* Li8Sb2O8(O2) in P-1: HSE06 calculated least direct gap 4.23 eV
* K2Mn3CuP3 in P4/nmm: r2SCAN calculated least direct gap 0.45 eV
* K2TaCl6 in I4/mmm: r²SCAN+rVV10 spin polarisation of a current along its best direction 0.0 %, largest altermagnetic splitting 0.00 eV, mean altermagnetic splitting 0.000 eV
* Li2ZrTiO4 in I-4m2: r2SCAN shear modulus 109 GPa, Young's modulus 266 GPa
* Sr2GeSe4 in Ama2: HSEsol formation energy -1.47 eV per atom
* La2FeO5 in P21/m: r²SCAN+U (remark: the magnetic order is undecided) largest atomic moment 3.42 μB, magnetisation 0.38 T, size of the spin polarisation at Fermi level 76 %, lead of parallel spins over the best other order 1 meV per magnetic atom
* CaZrF6 in P21/m: r²SCAN+rVV10 energy above competing phases -7 meV/atom
* RbCd4As3 in P4/mmm: r²SCAN+rVV10 shear modulus 15 GPa, Young's modulus 40 GPa
* NaTlPdF6 in R3: r2SCAN magnetic moment 0.00 μB per atom
* Cs2NiF6 in Fm-3m: r²SCAN+U calculated least direct gap 3.06 eV
* AlB3O6 in P21: r²SCAN+rVV10 density 3.03 g/cm³, energy above competing phases 74 meV/atom, cohesive energy 6.70 eV/atom
* Mo(OH)3 in P1: r²SCAN+rVV10 largest atomic moment 0.93 μB, magnetisation 0.00 T
* BaLaH5 in I41md: r2SCAN density 4.61 g/cm³, energy above competing phases 14 meV/atom, cohesive energy 3.17 eV/atom
* Ni2In-type SrH2: HSEsol calculated least direct gap 3.75 eV, density 3.72 g/cm³, energy above competing phases 36 meV/atom; vs experiment: SrH2 (distorted PbCl2 type, Pnma): density = 3.27 g/cm³
* gamma-CsPbI3: PBE volume 48.5 Å³ per atom; vs experiment: volume = 44.39 Å³/atom (293 K, diffraction)
* Ti2PtAu in I4/mmm: r2SCAN formation energy -0.67 eV per atom
* Mg7Bi in P-6m2: r²SCAN+rVV10 volume 23.2 Å³ per atom
* VW4C5 in R-3m: r2SCAN volume 10.1 Å³ per atom
* NaAuS2 in P4/mbm: r2SCAN density 5.45 g/cm³, energy above competing phases 53 meV/atom, cohesive energy 3.18 eV/atom
* KGaSn2S6 in P1: r²SCAN+rVV10 formation energy -0.77 eV per atom
* NiP2 in R-3: r2SCAN magnetic moment 0.00 μB per atom
* RbLiMnO2 in P-4m2, start: HSE06: spin-polarised G0W0@HSE06 margin from the conduction edge up to the lowest empty d level by G0W0 from HSE06 3.38 eV
* W3Ni3Si2P in P-62m: r2SCAN formation energy -0.36 eV per atom
* MgCl2 in Pbcn: vdW-DF-cx volume 21.3 Å³ per atom; vs experiment: MgCl2 (P-3m1): volume = 22.68 Å³/atom (diffraction)
* NiSi3P4 in I-42m: PBE magnetic moment 0.00 μB per atom
* ThNbAsH in P4/nmm: PBEsol formation energy -0.75 eV per atom
* PdCl2 in C2/m: rev-vdW-DF2 magnetic moment 0.00 μB per atom
* BaPt3ZnAl4 in Cmcm, element: Ba: PBEsol, harmonic lowest optical phonon at Γ (negative if imaginary) by PBEsol 40 cm⁻¹, highest phonon at Γ without the LO shift by PBEsol 422 cm⁻¹, lowest phonon among the waves that double the cell (negative if imaginary) by PBEsol -16 cm⁻¹, most imaginary phonon (negative, or 0 if there is none) by PBEsol -16 cm⁻¹, top of the phonon spectrum by PBEsol 425 cm⁻¹
* Lu2CI2 in P-4m2: HSE06 calculated band gap 0.00 eV
* FeCrO3 in R3c: PBE+U largest atomic moment 3.79 μB, magnetisation 0.00 T, lead of parallel spins over the best other order -148 meV per magnetic atom
* Mg2In2Te5 in P1: PBE formation energy -0.56 eV per atom
* Lu2ThS4 in P2/m: r2SCAN magnetic moment 0.00 μB per atom